Simulation summary

We ran r2SCAN on OsAl2 in P6222 and found that its average volume per atom is 13.8 Å³ per atom. When NaCaSb in F-43m is calculated with r2SCAN, the average volume per atom is 33.2 Å³ per atom. When MgV3O6 in P21 is calculated with r2SCAN+D3, the average volume per atom is 9.8 Å³ per atom. We ran r2SCAN+D4 on HS2O3Cl3 in P1 and found that its average volume per atom is 19.6 Å³ per atom. When Na4FeO4 in C2/c is calculated with r2SCANh, the average volume per atom is 13.6 Å³ per atom. Experimentally, Na4FeO4 (P-1) has a volume of 13.48 Å³/atom (diffraction). We ran r2SCAN+rVV10 on cesium tin bromide (CsSnBr3) in P21/c and found that its average volume per atom is 37.9 Å³ per atom. We ran r2SCAN on AlSbOF4 in Cc and found that its average volume per atom is 14.4 Å³ per atom. We ran r2SCAN+U+rVV10 on Cr(OH)F2·H2O in Cc and found that its average volume per atom is 9.0 Å³ per atom. We ran rev-vdW-DF2 on cesium hexabromoselenate (Cs2SeBr6) in Fm-3m and found that its average volume per atom is 34.1 Å³ per atom. We ran PBE on La2CoTiO6 in P21/c and found that its average volume per atom is 12.5 Å³ per atom. We ran r2SCAN+U on manganese(III) chloride (MnCl3) in R-3c and found that its average volume per atom is 22.3 Å³ per atom. We ran r2SCAN on Ba2Cu2CdS4 in P-4m2 and found that its average volume per atom is 22.3 Å³ per atom. We ran r2SCAN on rhodium vanadate (RhVO4) in P-421m and found that its average volume per atom is 10.1 Å³ per atom. We ran HSE06 on magnesium indium sulfide (MgIn2S4) in R-3m and found that its average volume per atom is 25.1 Å³ per atom. In experiments on MgIn2S4 (Fd-3m), the volume is 21.80 Å³/atom (diffraction). When potassium hypochromate (K3CrO4) in C2 is calculated with r2SCAN+U, the average volume per atom is 18.8 Å³ per atom. When BiCrSe3 in Pnma is calculated with r2SCAN+rVV10, the average volume per atom is 23.8 Å³ per atom. We ran r2SCAN+rVV10 on Rb3WTe4 in Cmcm and found that its average volume per atom is 42.2 Å³ per atom. When SrNiRh in Imma is calculated with r2SCAN, the average volume per atom is 17.8 Å³ per atom. We ran r2SCAN+rVV10 on shandite-type Ni3Sn2S2 and found that its average volume per atom is 16.0 Å³ per atom. Measurements on it find a volume of 16.25 Å³/atom (diffraction). We ran r2SCAN on cadmium sulfate (CdSO4) in I41/amd and found that its average volume per atom is 12.1 Å³ per atom. Experimentally, CdSO4 (Pmn21) has a volume of 12.12 Å³/atom (diffraction). We ran r2SCAN+rVV10 on K2P2S6 in Immm and found that its average volume per atom is 25.2 Å³ per atom. We ran r2SCAN+rVV10 on LiThI4 in P-1 and found that its average volume per atom is 36.1 Å³ per atom. When lithium tetrachlorozincate (Li2ZnCl4) in I-42m is calculated with r2SCAN+rVV10, the average volume per atom is 22.3 Å³ per atom. In the lab, Li2ZnCl4 (Fd-3m) shows a volume of 19.77 Å³/atom (diffraction). When Au4IrO4 in C2/m is calculated with r2SCAN, the average volume per atom is 15.1 Å³ per atom. When spinel Y2CdSe4 is calculated with r2SCAN+rVV10, the average volume per atom is 28.5 Å³ per atom. We ran r2SCAN+U on NiFeOF3 in P21 and found that its average volume per atom is 11.1 Å³ per atom. When zirconium monobromide (ZrBr) in P-6m2 is calculated with PBE, the average volume per atom is 28.2 Å³ per atom. Experiment gives ZrBr (R-3m) a volume of 24.86 Å³/atom (diffraction). When Rb2NaInSb2 in Ibam is calculated with PBE, the average volume per atom is 37.9 Å³ per atom. We ran r2SCAN on Fe2Pt in I4/mmm and found that its average volume per atom is 13.2 Å³ per atom. We ran r2SCAN on CaY3H6 in R-3m and found that its average volume per atom is 14.5 Å³ per atom. When TlMo3O8 in P-3m1 is calculated with r2SCAN, the average volume per atom is 17.8 Å³ per atom. We ran r2SCAN+U on Li2NiMnO4 in P2 and found that its average volume per atom is 8.5 Å³ per atom.